r2SCAN predicts that Ag2 Au10 Cu21 Pd3 (No. 123) has a modulus of rigidity (G) of 46 GPa and a Young modulus of 126 GPa.
HSE06 gives Cd1 Hf1 Mg1 O4 (No. 91) a calculated direct gap E_g^dir of 4.50 eV.
r2SCAN predicts that Co2 Ge1 (No. 139) has a mass per unit volume of 8.93 g cm⁻³, a cohesive energy E_c of 4.35 eV per atom and a DOS(E_F) of 0.686 per eV per atom. When Co2 Ge1 (hexagonal, P63/mmc) is measured, the density is 8.91 g/cm³.
HSE06 gives As2 O9 Sr1 Ta2 (No. 166) a calculated E_g of 4.65 eV.
r2SCAN gives Ba6La3Cu6Ta3O25 (Cmmm) a weight fraction released as O₂ in the first step of 0.6 %.
HSEsol predicts that Al2 C4 Mg1 Si2 (No. 14) has a calculated direct gap E_g^dir of 3.31 eV, a mass per unit volume of 3.15 g cm⁻³ and an energy relative to the most stable decomposition products of 32 meV/atom.
HSE06 gives B3 Ba2 N6 Na2 Y1 (No. 69) a calculated direct gap E_g^dir of 3.05 eV, a calculated band gap in the presence of spin-orbit coupling of 2.87 eV, a mass per unit volume of 4.09 g cm⁻³ and an energy relative to the most stable decomposition products of 81 meV/atom.
r2SCAN gives Hf3 Nb2 Sb3 (No. 108) an average volume per atom of 20.8 A^3/atom.
HSE06 predicts that Mg1 Te1 (No. 205) has a calculated direct gap E_g^dir of 2.31 eV. Experimentally, Mg1 Te1 (F-43m) has a band gap of 3.5 eV (quoted in the Experimental column of Table 1).
r2SCAN+U+rVV10 gives Ni1 O7 Se2 (No. 2) a calculated E_g of 3.24 eV.
r2SCAN+U gives Fe1 O24 Sr7 Ta4 V4 (No. 1) an enthalpy of formation of -3.11 eV per atom.
r2SCAN predicts that Li13 N7 Zn4 (No. 160) has a mass per unit volume of 3.09 g cm⁻³, an energy relative to the most stable decomposition products of 9 meV/atom and a cohesive energy E_c of 2.96 eV per atom.